Simulation summary

GaP
functional: GW (G₀W₀@PBE)
computed band gap: 2.23 eV
measured: band gap = 2.26 eV (300 K)

MgO4Sn3, freestanding sheet
functional: DFT-HSE06
computed band gap: 3.55 eV